- Ta₂GaSe₂ (R-3m), +0.75% isotropic strain within the (0001) plane: rev-vdW-DF2 volume 19.7 Å³ per atom
- AlB₂N₂P (P3m1), under 6 GPa: MACE-MPA-0 (machine-learned potential) volume 9.4 Å³ per atom
- LaY3Zn3Ga (R-3m), R-3m order with 50% unlike pairs: SevenNet-0 (machine-learned potential) volume 24.0 Å³ per atom
- silicon diselenide (P6₃22): optB86b-vdW volume 34.1 Å³ per atom [expt.: SiSe2 (Ibam): volume = 28.25 Å³/atom (diffraction)]
- Hg₃TeSe₂ (Cmc2₁), uniaxial strain ε = -1% along [001]: PET-OMat-S (machine-learned potential) volume 32.6 Å³ per atom
- AgCd2GaS4 (Pmn21), -3% biaxial strain in the (001) plane: r²SCAN volume 22.7 Å³ per atom [expt.: unstrained AgCd2GaS4 (Pmn21): volume = 23.30 Å³/atom (293 K, diffraction)]
- Ni₂Ru₂Al₅Si₃ (Fmm2): PET-OMat-S (machine-learned potential) volume 15.2 Å³ per atom
- TaTi₃C₂Ge₂ (Pmm2): PBEsol volume 13.9 Å³ per atom
- Cd₂TeCl₂ (P-3m1): r2SCAN+D3(BJ) volume 26.1 Å³ per atom
- TiNb₂Mo₃ (Cmmm), +0.75% isotropic strain within the (010) plane: r²SCAN volume 16.4 Å³ per atom
- PbSn₄Te₅ (R-3m): TM volume 31.6 Å³ per atom
- NbSnPt₂S₈ (C2/m): rVV10 volume 20.8 Å³ per atom
- Cu₂Ni₃Sn₂ (C2/m), -1.5% isotropic strain within the (001) plane: PBEsol volume 15.2 Å³ per atom
- zirconium molybdate (P-3m1): rev-vdW-DF2 volume 16.2 Å³ per atom [expt.: ZrMo2O8 (C2/c): volume = 13.00 Å³/atom (diffraction)]
- HfTa₃Nb₄ (I4₁/amd): PBEsol volume 17.9 Å³ per atom
- Mg₆Te₅Se (C2/m), uniaxial strain ε = -2.4% along [010]: WC volume 25.0 Å³ per atom